At the r2SCAN+rVV10 level, Tl3In2I5 (space group C2/m, monoclinic) shows a d_NN(In–I) of 3.44 Å and a d_NN(Tl–I) of 3.47 Å.
At the r2SCAN level, Ca2CdO2Cl2 (space group C2/m) shows a splitting of the top two valence bands of 0.05 eV.
At the r2SCAN level, ScCu2AgGa2 (space group P-3m1, trigonal) shows a Ga quadrupolar coupling constant C_Q (absolute value) of 38.0 MHz and a position of the highest-frequency peak in the gallium NQR spectrum of 19.0 MHz.
At the r2SCAN level, Y3MnPd12 (space group P4/mmm, tetragonal) shows a volume per atom of 16.6 Å³/atom.
At the r2SCAN level, ScInSn2 (space group P4/mmm) shows a L* of 86, a CIELAB a* of 0.00, a CIE 1976 b* coordinate of 3 and a chroma in the CIE L*a*b* colour space of 3.
According to r2SCAN, Cd2OS (space group P3m1, trigonal) has a solar-weighted absorptance of an optically thick sample of 83 %, a visible light transmittance of a 10 nm film of 80 %, a hyperbolic bandwidth of 0.00 eV and a mean ε2 over 800–2500 nm (interband only, no Drude term) of 1.5.
At the r2SCAN level, CuRhSe4 (space group P2/m, monoclinic) shows a d_NN(Cu–Se) of 2.37 Å, a closest Se–Se contact distance of 2.44 Å and a d_NN(Rh–Se) of 2.48 Å.
At the r2SCAN level, K3CaCd2F9 (space group P-3m1, trigonal) shows an average electron effective mass of 0.56 m0.
According to r2SCAN, PrPtAl (space group Pnma, orthorhombic) has a Re ε_r at 633 nm wavelength of -2.6 and an imaginary part of the dielectric constant at a wavelength of 633 nm of 16.
Experiment gives Ce (Fm-3m) a volume of 34.37 Å³/atom (diffraction). At the r2SCAN level, elemental cerium (space group Cmcm, orthorhombic) shows a volume per atom of 25.4 Å³/atom.
At the r2SCAN level, LiCa2PuS4 (space group P2/m) shows an E_hull of 35 meV per atom, a cohesive energy per atom of 4.76 eV per atom, a ρ of 4.24 g/cm³ and a formation energy with SOC of -2.147 eV per atom.
At the r2SCAN+rVV10 level, Ni5SbSe2 (space group I4/mmm, tetragonal) shows a volume per atom of 15.2 Å³/atom.
Experiment gives TeO2 (P41212) an optical gap of 3.69 eV (from a Tauc plot for an indirect gap, at room temperature, by diffuse reflectance, on a powder). At the GW (G0W0@r2SCAN) level, tellurium(IV) oxide (space group Pmc21, orthorhombic) shows a theoretical band gap of 4.75 eV.
According to r2SCAN, HfNbCr4 (space group F-43m) has a bulk elastic modulus of 223 GPa.
At the r2SCAN+rVV10 shifted to the HSE06 gap level, C8H7CdFO6 (space group P-1, triclinic) shows a RI (long-wavelength limit) of 1.73, an ε_∞ of 2.99, a real refractive index (589 nm) of 1.77, an optical anisotropy Δn in the long-wavelength limit of 0.223, a birefringence (λ = 589 nm) of 0.253 and an Abbe value of 26.
At the r2SCAN+rVV10 level, GdZrSb (space group I4/mmm, tetragonal) shows a C11 of 119 GPa, a C12 of 73.1 GPa, a C13 of 56.9 GPa, a C33 of 153 GPa, a C44 of 39.2 GPa and a C66 of 77.0 GPa.